Crystal  Symmetry  System  Theory  Remark  ω$_{max}$(Γ) [cm⁻¹]  experiment
Pb$_{2}$CaAsBr$_{2}$Cl  P4/mmm  -  DFT-r2SCAN  without LO-TO splitting  154  -
CaSnF$_{6}$  Fm$\bar{3}$m  -  PBEsol+D3(BJ)-ATM  without LO-TO splitting  618  -
BaAs$_{2}$Te$_{4}$  R$\bar{3}$m  -  r2SCAN+rVV10  without LO-TO splitting  194  -
rutile GeO2  P42/mnm  +4.5% shear strain between [001] and [100]  rigid-ion Morse (force field)  without LO-TO splitting  978  unstrained GeO2 (rutile-type, P42/mnm): highest zone-centre phonon = 873 cm⁻¹ (300 K, micro-Raman spectroscopy)
Sr$_{4}$Cu$_{2}$N  I4/mmm  -  PET-OMat-S (machine-learned potential)  without LO-TO splitting  276  -
NiSi2  Fm-3m  -1.5% biaxial strain in the (110) plane  DFT-PBEsol  without LO-TO splitting  353  -
WMoSn  I4/mmm  +1% biaxial strain in the (001) plane, other dimensions held  CHGNet 0.3.0 (machine-learned potential)  doubtful: it relaxed to a cell whose proportions differ from the given one's by over 8%; without LO-TO splitting  177  -
Cs5AuBr4  I4/mmm  -  PET-OMat-S (machine-learned potential)  without LO-TO splitting  86  -
CaLaZnTaO$_{6}$  Cm  -  DFT-PBEsol  without LO-TO splitting  774  -
ScRhNiLi  F$\bar{4}$3m  on the lattice of ScRhNiZn  DFT-r2SCAN  without LO-TO splitting  410  -
C15 LaRh$_{2}$  Fd$\bar{3}$m  -  DFT-PBEsol  without LO-TO splitting  247  -
Mg4Se3Te  R3m  -  DFT-r2SCAN  without LO-TO splitting  327  -
Ga3AlPSb3  R3m  -  DFT-PBEsol  without LO-TO splitting  415  -
BaPtZn$_{3}$  I4mm  -  DFT-PBEsol  without LO-TO splitting  172  -
Bi4O7  P-1  -2% biaxial strain in the (001) plane  DFT-PBEsol  without LO-TO splitting  629  -
ordered TiWGe$_{0.5}$Si$_{0.5}$  P4mm  -  DFT-PBEsol  without LO-TO splitting  385  -